Q: What does LDA give for K$_{2}$S$_{2}$O$_{4}$ClF in Pm, no. 6 (remark: doubtful: it relaxed to a cell whose proportions differ from the given one's by over 8%)?
A: The effective mass of electrons is 0.33 m0.

Task: estimate the WC result for TaN in P63/mmc.
Answer: D(E) averaged from about 0.2 eV below to about 0.2 eV above E$_{F}$ 0.256 states/eV per atom and average Fermi velocity 4.789 10⁵ m/s

Task: estimate the PBE result for LaNbO4 in P-4m2.
Answer: hole effective mass (harmonic mean over directions) 6.504 m0

Task: estimate the MACE-MPA-0 (machine-learned potential) result for TaNbIr2 in P4/mmm (-1.6% biaxial strain in the (001) plane).
Answer: atomic volume 15.9 A^3/atom

Q: What does PBE give for Bi$_{2}$YAlO$_{6}$ in P4/mmm, no. 123?
A: The formation energy per atom is -1.82 eV per atom.

Q: What does PBEsol give for SnGeSi in P3m1, no. 156 (-1% uniaxial strain along [11-20])?
A: The calculated energy gap is 0.00 eV.

Task: estimate the GLLB-SC result for zinc-blende AlP in F-43m.
Answer: effective mass of electrons 0.34 m0

As measured, GaN (P63mc) has a volume of 11.52 Å³/atom (diffraction).
Task: estimate the AM05 result for wurtzite gallium nitride.
Answer: atomic volume 11.5 A^3/atom

Q: What does PBE+D3(BJ) give for InGaS2 in R3m?
A: The theoretical density is 4.368 g/cm³, the average nearest-neighbor distance is 2.441 angstrom, the a is 3.723 angstrom, the c-axis length is 23.63 angstrom and the mean distance between the sulfur site and the 3 closest atoms is 2.441 angstrom.

Task: estimate the LDA result for Ti4InAlP2 in P-6m2.
Answer: D(E) averaged from about 0.2 eV below to about 0.2 eV above E$_{F}$ 0.452 states/eV per atom

Task: estimate the PBE+D3(BJ) result for PbGeP$_{2}$ in P3m1, no. 156 (remark: doubtful: the cell is unstable against strain in DFT).
Answer: elastic stiffness c11 89.58 GPa, elastic stiffness c12 25.09 GPa, elastic stiffness c13 6.77 GPa, elastic stiffness c33 38.43 GPa and elastic stiffness c44 -7.88 GPa

Q: What does PBEsol give for a nanosheet of TiPBr (+1.5% uniaxial strain in its plane, at right angles to a shortest lattice vector)?
A: The a is 3.492 angstrom, the b-axis length is 4.886 angstrom, the average nearest-neighbor distance is 2.484 angstrom, the thickness between the outermost atoms is 5.475 angstrom, the shortest P–X distance (X in the first shell) is 2.435 angstrom and the distance from phosphorus to the furthest atom in its first coordination sphere is 2.443 angstrom.

Q: What does HSE06@PBE give for ordered Ge$_{0.25}$Sn$_{0.75}$O in P4mm, no. 99 (at 3 GPa)?
A: The calculated energy gap is 0.64 eV.

Task: estimate the SCAN result for Co$_{4}$MgPb in P-6m2, no. 187 (at 10 GPa).
Answer: calculated energy gap 0.00 eV

Task: estimate the revPBE result for TaNbN2 in P-6m2 (+1% biaxial strain in the (0001) plane).
Answer: D(E) averaged from about 0.2 eV below to about 0.2 eV above E$_{F}$ 0.199 states/eV per atom and average Fermi velocity 4.521 10⁵ m/s

Task: estimate the MACE-MPA-0 (machine-learned potential) result for HfTa$_{3}$N$_{4}$ in P4/mmm, no. 123.
Answer: atomic volume 11.2 A^3/atom

In experiments on MnAl (τ, P4/mmm), the ordered moment is 1.94 μB (for Mn).
Q: What does PW91 give for MnAl in Pm-3m (remark: not the ground state)?
A: The largest atomic spin magnetic moment is 2.111 μ_B.

Q: What does rSCAN give for CsTe$_{2}$S$_{6}$ in R-3m, no. 166?
A: The D(E) averaged from about 0.4 eV below to about 0.4 eV above E$_{F}$ is 0.448 states/eV per atom.

Task: estimate the SevenNet-0 (machine-learned potential) result for PbCaZrHfO$_{6}$ in F-43m, no. 216 (remark: without LO-TO splitting).
Answer: ω$_{max}$(Γ) 839 cm^-1

Task: estimate the PBE result for Ge$_{2}$CSe$_{6}$ in C222, no. 21.
Answer: distance from carbon to the furthest atom in its first coordination sphere 2.019 angstrom

Task: estimate the PBE result for In$_{2}$AlP$_{3}$ in P-3m1, no. 164 (P3m1 order with 17% unlike pairs).
Answer: atomic volume 19.6 A^3/atom

Task: estimate the PBEsol result for WRuIrCo in Pmmm (-0.75% uniaxial strain along [100]).
Answer: D(E) averaged from about 0.2 eV below to about 0.2 eV above E$_{F}$ 0.526 states/eV per atom, average Fermi velocity 4.684 10⁵ m/s, strain-induced change in total energy 0.846 meV/atom and uniaxial stress (tension positive) -2.705 GPa

Q: What does PW91 give for a nanosheet of bismuth telluride (-1% biaxial strain in its plane) (remark: without LO-TO splitting)?
A: The ω$_{max}$(Γ) is 150 cm^-1.

Task: estimate the MACE-MPA-0 (machine-learned potential) result for alpha-molybdenum diboride in P6/mmm, no. 191 (+0.75% shear strain between [0001] and [11-20]).
Answer: lowest optical phonon frequency at Γ (imaginary shown as negative) 326.2 cm^-1